formula & space group & case & functional & remark & result & lab value \\
\hline
h-boron nitride & - & sheet, 1 layer & rMGGAC & - & EA 0.68 eV & BN (cubic, F-43m): electron affinity = -0.3 eV \\
N2SI2 & P21/c & sheet, 2 layers & r²SCAN+D3(BJ) & - & conduction-band effective mass 1.58 m₀ & - \\
KAcSeTe (11-20) & R3m & 7.0 Å film & HSE & - & average distance from each atom to its closest neighbor 3.143 Å; extent of the slab's atomic coordinates along the surface normal 5.035 Å; minimum atomic pair distance r_min 2.934 Å & - \\
CoNiCu & P4mm & - & HSE & - & D(E) averaged from about 0.2 eV below to about 0.2 eV above E_F 0.298 states/eV per atom; degree of spin polarisation around E_F -30.37 %; highest spin moment of any atom 2.082 μB & - \\
Ga2Al3As2Sb3 & R3m & (11-20) surface, 8.4 Å film & r²SCAN & - & EA 4.02 eV & - \\
NaLiPo & P4/nmm & Sb substituting for Po, 1 in 8 & r²SCAN & - & energy of substitution 1.85 eV & - \\
ZrVI6 & P-31m & Vac_I⁰, 24-atom cell & DFT-LDA & not the ground state; doubtful: the moment doesn't fit the electron count, so bands are partly filled on this k-mesh & total spin magnetic moment of the cell 7.73 μB; highest spin moment of any atom 2.455 μB & - \\
WMo2Se2Te4 & P-6m2 & neutral H interstitial, 36-atom cell, from the pure elements & OFR2 & doubtful: it includes the strain energy of another functional's geometry & defect formation energy 0.55 eV & - \\
RuAgCuO4 & Imma & - & HSE & doubtful & highest spin moment of any atom 2.072 μB & - \\
KGeO6I (11-20) & P312 & 5.0 Å film & HSE & - & E_surf 0.76 J/m^2 & - \\
TiPd2Au4 (100) & C2/m & 4.5 Å film & HSE & - & calculated energy gap 0.00 eV & - \\
RbCu2VS4 & Ama2 & - & HSE & - & calculated widest DOS gap near the Fermi level E_F 2.186 eV; calculated E_gap (HOMO-LUMO) 2.186 eV & band gap = 1.45 eV (optical measurement) \\
In3Al2N2P3 (100) & Imm2 & 3.8 Å film & GGA-PBEsol & - & EA 4.26 eV & - \\
HfZrPd2Ge4 & P4mm & - & GGA-PBEsol & - & D(E) averaged from about 0.4 eV below to about 0.4 eV above E_F 0.516 states/eV per atom & - \\
MoAl5 & R32 & - & HISS & - & V/N 15.0 A^3/atom & MoAl5 (R-3c): volume = 15.47 Å³/atom (diffraction) \\
Sn4SbAs2 & I-42m & (101) surface, 10.5 Å film & HSE12s & - & E_vac − E_F 4.45 eV & - \\